Simulation summary

Calculations on diamond-cubic Ge (Fd-3m) with PBE yield a volume per atom of 24 Å3/atom. Measurements on it find a volume of 22.64 Å³/atom (298 K, diffraction). With PBE, we obtain for NaAsSTe (Pmm2, orthorhombic) a volume per atom of 26 Å3/atom.